CuPt-ordered InGaSb₂ in R3m by PBE -> lowest zone-center optical phonon frequency (negative if imaginary) 35.13 cm⁻¹
RbLiTa₂O₆ in R32 by PBEsol -> mass density 7.363 g/cm^3, mean nearest-neighbor separation 2.109 Å, lattice parameter along the a axis 5.577 Å, c 13.82 Å, ⟨dNN⟩ (Rb site, 12-fold coordination) 2.809 Å
Fe₂Ta₄S₅Se₅ in Cm, FM state by PBE -> net spin moment 0.1 μB/atom
Ge₃Si₇ in I4̄m2 by GFN1-xTB (tight binding) -> second-order elastic constant C44 51.85 GPa, Poisson's ratio (Voigt–Reuss–Hill average) 0.278, hardness (Vickers, empirical estimate) 6.445 GPa, polycrystalline longitudinal elastic wave velocity vl 6.742 km/s, polycrystalline transverse sound velocity 3.741 km/s, Debye temperature from elastic constants 439.0 K
B2 AlRu in Pm3̄m by AM05 -> average volume per atom 13 A^3/atom [experiment: volume 13.39 Å³/atom (diffraction)]
KScBr₄ in Cmmm by PBE -> longest Br bond length in the first coordination shell 2.744 Å
WMoRu₆ in P6̄m2, ε_biax = +3% in the (0001) plane by PBEsol -> D(E) averaged from about 0.2 eV below to about 0.2 eV above EF 1.042 states/eV per atom, strain energy 45.09 meV/atom, mean in-plane normal stress in the tension-positive convention 15.85 GPa
GaAlAs₂ in P3m1, ε_biax = +1.5% in the (0001) plane by PBE -> hole conductivity effective mass (directional harmonic mean) 0.205 m_e
Cs₄PbSnSe₆ in Cm, ε_biax = +3% in the (001) plane by PET-OMat-S (machine-learned potential) -> strain energy 3.911 meV/atom, mean in-plane normal stress in the tension-positive convention 0.457 GPa
cotunnite-type CaH2 in Pnma by PET-MAD-S 1.6 (machine-learned potential) -> average volume per atom 12 A^3/atom [experiment: volume 11.98 Å³/atom (diffraction)]
GeSi₂N₄ in R3m by LDA -> ΔHf -1.0 eV per atom
cubic SrTiO₃, +2% (001) biaxial strain, out-of-plane dimension fixed by PBE -> theoretical energy gap 1.7 eV [experiment: unstrained SrTiO3 (perovskite, Pm-3m): band gap 3.25 eV (ellipsometry)]